Simulation summary

[PBEsol] BaHfAg2Sb4 (P4mm): formation enthalpy = -0.34 eV/atom
[PBE+D3] B2NP (#8): K_0 = 186 GPa
[PBE0@PBE] Ga7AlP3As5 (#8), +0.8% biaxial strain in the (001) plane: computed band gap = 2.33 eV
[r²SCAN] In2BP2As (#44): volume per atom = 21.1 Å³ per atom
[PBEsol] Sr2TiRuO6 (#87), +1.6% biaxial strain in the (001) plane: lattice parameter along the a axis = 5.590 Å, lattice parameter c = 7.716 Å, mass density = 5.788 g/cm³, mean nearest-neighbor separation = 2.109 Å
[GLLB-SC] CuInP2Se6 (P-31c): computed direct band gap = 1.074 eV
[rev-vdW-DF2] alpha-SeBr: volume per atom = 28.6 Å³ per atom [lab value: volume 31.48 Å³/atom (diffraction)]
[PBE+D3(BJ)] InGaPSb (#160): volume per atom = 27.3 Å³ per atom
[SevenNet-l3i5 (machine-learned potential)] ReRu (#166): formation enthalpy = 0.00 eV/atom
[PBEsol] SrCaPb2O6 (#123): mass density = 7.116 g/cm³, mean nearest-neighbor separation = 2.272 Å, lattice parameter along the a axis = 4.207 Å, lattice parameter c = 8.413 Å, average nearest-neighbor distance at the 6-coordinate Pb site = 2.104 Å
[PW91] HfOs (#221), -1% biaxial strain in the (111) plane: computed band gap = 0.00 eV
[HSE06+SOC] NaCl-type YbS: computed band gap = 0.33 eV [lab value: band gap 1.3 eV]
[PBE] Fe2CoNi (#8), at 10 GPa: total magnetic moment per atom = 1.81 μB per atom
[PW91] VSe (#186) (remark: doubtful: it includes the strain energy of another functional's geometry): formation enthalpy = -0.23 eV/atom
[PBE+D3(BJ)] gray selenium (Se): elastic stiffness coefficient c33 = 99.28 GPa, elastic stiffness coefficient c44 = 40.12 GPa, Poisson's ratio from the Hill-averaged bulk and shear moduli = 0.207, speed of sound (longitudinal, polycrystalline) = 3.247 km/s, aggregate shear-wave velocity V_S = 1.974 km/s, Debye temperature from elastic wave velocities = 224.0 K [lab value: C33 83.6 GPa (single crystal), C44 14.8 GPa (trigonal, single crystal, 298 K), Poisson's ratio 0.27 (from measured elastic constants, ultrasonic), longitudinal speed of sound 3350 m/s (293 K), Debye temperature 150 K (hexagonal, determined at low temperature); Se (amorphous): transverse speed of sound 0.96 km/s (290 K)]
[r²SCAN] B1 NaI, -3% uniaxial strain along [111]: hole eff. mass (directional harmonic avg.) = 0.810 m_e, elastic strain energy = 2.130 meV/atom, tension-positive uniaxial stress = -0.614 GPa
[HSE06] AgTaO3 (#167): computed band gap = 3.18 eV
[PBEsol] MoVN2 (P4/mmm), at 10 GPa: ΔV/V = -2.649 %
[PBE] Ba3Ti2SnO9 (#123), at 4 GPa: m_e* = 0.65 m_e
[PBE+U] SrNi2Ta2O7 (#139): lattice parameter along the a axis = 3.978 Å, lattice parameter c = 19.25 Å
[SevenNet-0 (machine-learned potential)] HfSSe, two-dimensional structure (remark: without LO-TO splitting): highest Γ-point phonon frequency = 292 cm^-1
[PBE] Li2AuSn (F-43m), at 5 GPa: computed band gap = 0.00 eV
[PBEsol] wurtzite HgTe: mass density = 7.834 g/cm³, mean nearest-neighbor separation = 2.825 Å, lattice parameter along the a axis = 4.609 Å, lattice parameter c = 7.562 Å, average nearest-neighbor distance at the 4-coordinate Hg site = 2.827 Å [lab value: HgTe (sphalerite, F-43m): density 8.0855 g/cm³ (298 K, X-ray density)]
[PBE] KNaVNbO6 (#47), on the lattice of KNaTaNbO6: mean nearest-neighbor separation = 2.141 Å, average nearest-neighbor distance at the 6-coordinate V site = 1.968 Å
[PBEsol] Mn3GaN (#221): lattice parameter along the a axis = 3.726 Å, mass density = 7.978 g/cm³, mean nearest-neighbor separation = 2.017 Å, shortest N nearest-neighbour distance = 1.863 Å, maximum first-shell bond length around nitrogen = 1.863 Å [lab value: a = 3.903 Å (perovskite type, powder, 293 K)]
[rSCAN] thortveitite-type Zn2V2O7, -1.2% uniaxial strain along [100]: m_e* = 1.45 m_e
[PBE] Sm3NiAlS7 (#173): formation enthalpy = -1.86 eV/atom
[PBE] Ba3TaSn2O9 (P4/mmm): formation enthalpy = -2.43 eV/atom
[PBEsol] RuIr (#187), +1% biaxial strain in the (10-10) plane, other dimensions held: mean nearest-neighbor separation = 2.680 Å, shortest Ir nearest-neighbour distance = 2.680 Å, maximum first-shell bond length around iridium = 2.735 Å
[PBE0] ScPtSb (#216), on the lattice of YPtSb: computed band gap = 1.30 eV
[r2SCAN+D3(BJ)] ZrSnSe4 (P-3m1): volume per atom = 25.9 Å³ per atom
[optB88-vdW] HgZnSSe (#160), at 4 GPa (remark: without LO-TO splitting): highest Γ-point phonon frequency = 311 cm^-1